Simulation summary

formula; space group; system; functional; remark; result; expt.
RbSnSe₂S; No. 2; P_{Se} defect (5-fold site), sublattice concentration 1/12; r2SCAN meta-GGA; -; substitution energy 1.14 eV; -
Pd4P; I41/a; (001) surface, 11.1 Å film; GGA-PBEsol; -; surface energy 1.77 J/m2; -
NbBr₂I₂; No. 71; Te_{I} defect (site 1 of 2), sublattice concentration 1/16; rVV10; -; "net spin moment of the cell 1 μB; largest spin moment on one atom 0.341 μB"; -
BaIrCu (100); No. 12; film thickness 21.2 Å; GGA-PBEsol; -; density of states within about 0.2 eV of the Fermi level 0.420 states/eV per atom; -
KB₂SbO₆; No. 148; Mo_{Sb} defect, sublattice concentration 1/4; GGA-PBEsol; doubtful: two programs disagree under PBEsol; substitution energy -0.96 eV; -
HgSb₂; No. 164; neutral Nᵢ defect, 27-site supercell, μ_Sb at the Sb-rich limit; r2SCAN meta-GGA; -; formation energy 1.90 eV; -
Y₂RuCo; No. 123; Rh_{Co} defect, sublattice concentration 1/8; GGA-PBEsol; -; "density of states within about 0.4 eV of the Fermi level 0.802 states/eV per atom; net spin moment of the cell 0.092 μB"; -
Ca₂AgInSe₄; No. 121; -; r2SCAN meta-GGA; -; formation energy -1.25 eV/atom; -
YTi₂Ir₂; -; slab cut parallel to the (100) plane, around 8 Å in thickness, indices relative to the ordered structure's axes, outermost Ir exchanged for Rh; r2SCAN meta-GGA; doubtful; work function 3.75 eV; -
Fr₂NaInF₆ (110); No. 225; film thickness 9.5 Å; HSE06 hybrid DFT; -; "mean distance to the nearest neighbour 2.294 Å; distance between the film's outermost nuclei 9.083 Å; shortest distance between two atoms 2.027 Å"; -
Ba₂Ti₂O₅; No. 123; neutral V_{Ti} defect, 36-atom simulation cell, with respect to the elemental phases; r2SCAN meta-GGA; -; formation energy 3.04 eV; -
Mg₂IrAl₃ (10-10); No. 194; film thickness 9.1 Å; r2SCAN+D3(BJ)-ATM; -; density of states within about 0.2 eV of the Fermi level 0.394 states/eV per atom; -
dittmarite-type KH₂MnPO₅; -; -; LDA+U; not the ground state; mean electron effective mass 0.47 m_e; -
ordered GaTe₀.₅S₀.₅; No. 10; -; PET-MAD-S 1.6+D3(BJ) (machine-learned potential); -; formation energy -0.61 eV/atom; -
SrPb₂C₃O₉; No. 5; -; AM05; doubtful: it includes the strain energy of another functional's geometry; formation energy -1.69 eV/atom; -
BaMgPtGe2; I-4m2; (100) surface, 8.8 Å film; GGA-PBEsol; -; work function 3.38 eV; -
Fr2NiCl6; Fm-3m; (110) surface, 7.3 Å film; r2SCAN+rVV10; -; surface energy 0.21 J/m2; -
IrCoCuAl; F-43m; (110) surface, 6.2 Å film; GGA-PBEsol; -; net magnetic moment 0.39 μB/atom; -
CaMgZn₂Al; No. 119; -; SevenNet-l3i5 (machine-learned potential); -; formation energy -0.24 eV/atom; -
Zr₂NbIn (110); No. 123; film thickness 12.4 Å; optB86b-vdW; doubtful: it includes the strain energy of another functional's geometry; surface energy 1.82 J/m2; -
Nb₂PN; No. 194; Se_{P} defect, 25% Se-doped; GGA-PBEsol; -; density of states within about 0.4 eV of the Fermi level 0.521 states/eV per atom; -
ordered NbW₀.₈Mo₀.₂ (110); No. 123; film thickness 4.5 Å; GGA-PBEsol; -; work function 4.54 eV; -
WAs₂; No. 12; -; r2SCAN meta-GGA; -; "lattice constant a 9.075 Å; lattice constant b 3.349 Å; lattice constant c 7.710 Å"; a = 9.079, b = 3.318, c = 7.692 Å (on the paper's own axes)
In₆PSb₅ (100); No. 5; film thickness 6.8 Å; HSE06 hybrid DFT; -; ionization energy 5.08 eV; -
MnGa; No. 166; Si_{Ga} defect (site 1 of 3), sublattice concentration 1/13; HISS; -; "density of states within about 0.4 eV of the Fermi level 0.384 states/eV per atom; spin polarisation near the Fermi level -36.49 %; largest spin moment on one atom 3.817 μB"; -
Sc₄C₂F₃; -; 2D form; r2SCAN meta-GGA; -; "lattice constant a 3.284 Å; height between the outermost atoms 10.29 Å"; -
Ba2Au5Sb2As; P-4m2; -; r2SCAN meta-GGA; -; "density 10.01 g/cm³; mean distance to the nearest neighbour 2.897 Å; lattice constant a 5.156 Å; lattice constant c 9.851 Å; mean distance from As to its 4 nearest neighbours 2.798 Å; mean distance from Sb to its 4 nearest neighbours 2.772 Å"; -
LaOH; No. 216; -; r2SCAN+rVV10; -; formation energy -2.43 eV/atom; -
Ti₃FePd₁₂; No. 187; -; r2SCAN meta-GGA; -; "density of states within about 0.4 eV of the Fermi level 0.425 states/eV per atom; spin polarisation near the Fermi level -15.07 %; largest spin moment on one atom 3.700 μB"; -
Nb2Se; P4/nmm; -; r2SCAN meta-GGA; -; density of states within about 0.4 eV of the Fermi level 0.562 states/eV per atom; -
ScNi₂Zn; No. 123; neutral V_{Ni} defect, simulation box of 32 atoms; r2SCAN meta-GGA; -; density of states within about 0.4 eV of the Fermi level 0.425 states/eV per atom; -
La₃Pd₄; No. 148; neutral V_{Pd} defect (site 1 of 3), simulation box of 28 atoms; r2SCAN meta-GGA; -; "mean outward shift of the defect site's first shell of neighbours -0.002 Å; largest shift of a host atom 0.092 Å"; -